orthorhombic AgAl3 [#65], Ga on the Al site (next to 4 Ag and 8 Al), 1 out of 24 by DFT-PBEsol → DOS near E_F (about ±0.4 eV) 0.338 states/eV per atom
hexagonal AlN [#187] by DFT (LDA) (remark: doubtful: it relaxed to a cell whose proportions differ from the given one's by over 8%) → atomic volume 11.1 Å³ per atom; vs expt.: AlN (P63mc): volume = 10.43 Å³/atom (diffraction)
Mg5In [P-62m], neutral In-on-Mg antisite (next to 2 In and 10 Mg), 36-atom cell, Mg-rich by DFT-PBEsol → formation energy E_f 0.20 eV
rhombohedral ordered InP0.8As0.2 [#160] by DFT-r2SCAN → electron effective mass 0.06 m_0